Computed values

compound, symmetry, system, functional, remark, result, experiment
CoIrNi2Si8, "R-3m, rhombohedral", under uniaxial strain of +2% in the [0001] direction, GGA-PBE, doubtful: it includes the strain energy of another functional's geometry, energy relative to the unstrained structure 0.572 meV per atom, -
SiZr3O8, "Pmm2, orthorhombic", -, GGA-PBEsol, -, calculated minimum direct energy gap 2.711 eV, -
L12 Cu3Ag, -, "biaxial ε∥ = +1%, (001) plane", EAM (force field), -, energy relative to the unstrained structure 0.971 meV per atom; average of the two in-plane principal stresses (tension taken as positive) 1.129 GPa, -
Er2V9Co3, "Cmcm, orthorhombic", -, GGA-PBE, -, cell parameter a 12.46 Å; b lattice parameter 7.589 Å; c lattice constant 8.835 Å, -
Hf2ZrS6, "P-3m1, trigonal", shear strain of +4.5% between the [11-20] and [1-100] directions, DFT-LDA, -, electron effective mass 0.47 m₀, -
NiAs-type NiTe, P63/mmc, -, GGA-PBEsol, -, V/N 17.7 Å^3/atom, volume = 18.15 Å³/atom (diffraction)
PbSn4Se5, I4/mmm, +2.4% biaxial strain in the (001) plane, PET-MAD-S 1.6 (machine-learned potential), -, energy relative to the unstrained structure 11.99 meV per atom; average of the two in-plane principal stresses (tension taken as positive) 2.650 GPa, -
Cr2F3Cl3, -, "two-dimensional (2D) nanosheet, uniaxially strained in-plane by +2.4%, normal to a shortest lattice vector", MACE-MPA-0 (machine-learned potential), -, energy relative to the unstrained structure 2.735 meV per atom; uniaxial stress as force per unit width (positive for tension) 0.992 N/m, -
Sc3InN4, "C2/m, monoclinic", ordered C2/m structure with 42% unlike-atom pairs, r²SCAN, -, ΔEf -1.62 eV per atom, -
BaMg2P2, "P-3m1, trigonal", "biaxial ε∥ = +2.4%, (10-10) plane", GGA-PBE, -, c lattice constant 7.802 Å; crystal density 3.133 g/cc; mean NN distance 2.773 Å; distance from phosphorus to the closest atom in its first coordination shell 2.637 Å; first-shell P bond distance (max.) 2.675 Å; lattice strain perpendicular to the (10-10) planes -1.346 %, "unstrained BaMg2P2 (P-3m1): c = 7.58 Å (powder, Guinier X-ray diffraction)"
NaLiNb2O6, R3, +2.25% shear strain between [0001] and [11-20], GGA-PBEsol, -, electron effective mass 1.06 m₀, -
In7CCl12, R-3, -, GGA-PBE, -, ΔEf -0.71 eV per atom, -
MgPbO2, "P4/nmm, tetragonal", -, rev-vdW-DF2, -, ΔEf -1.87 eV per atom, -
tantalum(III) nitride, "P63/mmc, hexagonal", -, PET-OMat-S (machine-learned potential), -, B0 337 GPa, "TaN (P-6m2): bulk modulus = 351 GPa (powder, in situ high-pressure X-ray diffraction)"
Zn7HgSe6Te2, "Amm2, orthorhombic", -, r2SCAN+D3(BJ), -, calculated minimum direct energy gap 1.196 eV, -
Hg5Se4Te, I-4m2, -, GGA-PBE, -, crystal density 7.508 g/cc; mean NN distance 2.737 Å; cell parameter a 4.502 Å; c lattice constant 31.57 Å; ⟨d⟩ from the Hg site to its 4 NNs 2.750 Å, -